## ScGaO3 [R3c], -2% uniaxial strain along [0001]
DFT-PBEsol results
average Poisson strain: 0.468 %

## ordered CuGa0.25Al1.75 [R3m]
MACE-MPA-0 (machine-learned potential) results
remark: without LO-TO splitting
highest phonon wavenumber at q = 0 (without LO–TO splitting): 267 cm-1

## lanthanum scandium tantalum sulfide LaScTa2S8 [Cm]
DFT-PBE results
ΔEf: -1.26 eV per atom

## ordered In0.25Ga0.75N [P-4m2]
SCAN results
calculated energy band gap: 1.17 eV
lab value: In0.25Ga0.75N (alloy, P63mc): band gap = 2.55 eV (film, 105 nm, 295 K, optical transmission)

## β-SnS [Cmcm], +1.2% [001] uniaxial strain
rev-vdW-DF2 results
calculated minimum direct band gap: 0.649 eV
lab value: unstrained SnS (orthorhombic, Pnma): smallest direct gap = 1.3 eV (bulk)

## YScN2 [P3m1], +1% uniaxial strain along [0001]
DFT-PBE results
volume: 13.2 A^3/atom

## 4H-SiC, +0.8% [1-100] uniaxial strain
DFT-PBEsol results
cell parameter a: 3.095 Å
lattice constant c: 10.07 Å
volumetric mass density: 3.203 g/cm3
average distance from each atom to its closest neighbor: 1.887 Å
minimum distance from Si to its nearest neighbors: 1.886 Å
longest Si–neighbour distance in the first coordination sphere: 1.895 Å
lab value: unstrained SiC (4H, P63mc): a = 3.081, c = 10.085 Å, density = 3.211 g/cm³

## Sn3Ge3N8 [Imm2]
MACE-MPA-0+D3(BJ) (machine-learned potential) results
remark: without LO-TO splitting
highest phonon wavenumber at q = 0 (without LO–TO splitting): 755 cm-1

## Hf2 O12 Si3 Zr1 [P1]
WC results
remark: doubtful: it includes the strain energy of another functional's geometry
ΔEf: -3.05 eV per atom

## As4S3Se3 [Cm], -2.25% biaxial strain in the (100) plane
PBE+D3(BJ) results
cell parameter a: 13.25 Å
cell length b: 3.580 Å
lattice constant c: 8.905 Å
volumetric mass density: 4.995 g/cm3
average distance from each atom to its closest neighbor: 2.449 Å
minimum distance from As to its nearest neighbors: 2.309 Å
lab value: unstrained As4S3Se3 (amorphous): density = 3.92 g/cm³

## tantalum tungsten molybdenum phosphide TaWMo2P4 [P-6m2]
SevenNet-l3i5 (machine-learned potential) results
lowest zone-centre optic mode frequency (negative when imaginary): -140.1 cm-1

## α-GeTe [R3m], (0001) biaxial strain, ε∥ = -2.4%, ε⊥ = 0
DFT-PBEsol results
lowest zone-centre optic mode frequency (negative when imaginary): 89.51 cm-1

## ordered WSe0.5Te1.5 [P3m1], under 3 GPa pressure
PBE+D3(BJ) results
volumetric change: -4.913 %

## S5 Te1 Zn6 [P3m1]
DFT-PBE results
calculated energy band gap: 0.23 eV

## Pb1 S1 Sn4 Te4 [R3m]
SevenNet-0 (machine-learned potential) results
volume: 31.7 A^3/atom

## KSn2SbF2 [P-6m2], at 2 GPa
PET-OMat-S (machine-learned potential) results
volume: 23.9 A^3/atom

## lutetium gallium aluminum oxide LuGaAl2O6 [Cm]
DFT-PBEsol results
remark: doubtful
ΔEf: -2.72 eV per atom

## Co3 Ge1 Ru1 Si3 [R3]
PET-OMat-S (machine-learned potential) results
C44: 95.55 GPa
Poisson's ratio (Voigt–Reuss–Hill average): 0.293
longitudinal acoustic velocity (polycrystalline average): 6.507 km/s
polycrystalline transverse sound velocity: 3.518 km/s
Debye temperature derived from elastic moduli: 512.2 K

## ordered Ge0.5Sn0.5Se2 [Imma]
DFT-PBEsol results
lowest zone-centre optic mode frequency (negative when imaginary): 36.80 cm-1

## calcium zinc oxide Ca3ZnO4 [Pm-3m]
DFT (r2SCAN) results
directional harmonic mean hole mass ⟨1/mh*⟩⁻¹: 1.085 m_0
total-energy difference E − E_Imm2: -55.11 meV atom⁻¹

## ordered W0.5Mo0.5Te2 [P-6m2], +3% (0001) biaxial strain
rev-vdW-DF2 results
⟨σ∥⟩ (tension positive): 4.118 GPa

## O6 Pb2 Sb1 V1 [Pmm2]
DFT-PBEsol results
density of electronic states g(E) within roughly 0.2 eV on either side of the Fermi level: 0.243 states/eV per atom
spin polarisation of the electronic states near the Fermi level: 65.74 %
largest local spin magnetic moment μ_spin: 0.663 μ_B

## rhenium tungsten oxide ReW2O9 [P-3m1], uniaxially strained by -3% along [11-20], zero transverse strain
DFT (LDA) results
density of electronic states g(E) within roughly 0.4 eV on either side of the Fermi level: 0.133 states/eV per atom
strain energy: 17.80 meV atom⁻¹
uniaxial stress (+ tensile, − compressive): -13.91 GPa

## O5 Se2 Sn2 Y2 [I4/mmm], under 4 GPa pressure
hybrid DFT (HSE06) results
calculated minimum direct band gap: 1.053 eV

## MgSO4 [Cmcm], -1.5% biaxial strain in the (001) plane
DFT-PBEsol results
strain energy: 3.574 meV atom⁻¹
⟨σ∥⟩ (tension positive): -3.074 GPa

## 2H-GaAs
Tersoff (force field) results
polycrystalline shear modulus in the Voigt-Reuss-Hill approximation: 39.21 GPa
VRH Young's modulus: 99.87 GPa
energy relative to zinc blende: 0.00 meV atom⁻¹
Poisson's ratio (Voigt–Reuss–Hill average): 0.274
hardness (Vickers, empirical estimate): 5.920 GPa
longitudinal acoustic velocity (polycrystalline average): 4.864 km/s
lab value: GaAs (F-43m): shear modulus = 47 GPa (polycrystal, 298 K), Young's modulus = 116 GPa, Poisson's ratio = 0.25, Knoop hardness = 750 kgf/mm² (50 g load), longitudinal speed of sound = 5.12 km/s

## Al1 B1 In2 N4 [Cm]
DFT (r2SCAN) results
ΔEf: -0.36 eV per atom

## ordered Sc0.5Ga0.5N [P3m1], under +3.6% shear between [11-20] and [0001]
B3LYP results
calculated energy band gap: 4.03 eV

## Ba2RuTaO6 [P4/mmm], +1.2% biaxial strain in the (001) plane
DFT (LDA) results
density of electronic states g(E) within roughly 0.2 eV on either side of the Fermi level: 0.346 states/eV per atom
spin polarisation of the electronic states near the Fermi level: -21.52 %
largest local spin magnetic moment μ_spin: 0.700 μ_B

## NbRu [P4/mmm], at 6 GPa
PET-OMat-S (machine-learned potential) results
lowest zone-centre optic mode frequency (negative when imaginary): 157.5 cm-1

## B3 ZnO, +1.6% [111] uniaxial strain
PET-MAD-S 1.6+D3(BJ) (machine-learned potential) results
strain energy: 1.566 meV atom⁻¹
uniaxial stress (+ tensile, − compressive): 2.772 GPa

## potassium platinum oxide K3PtO2 [P4_2/mnm], in the Rb3PtO2 lattice
DFT-PBE results
average distance from each atom to its closest neighbor: 2.416 Å
mean radius of the first coordination shell around the potassium site: 2.918 Å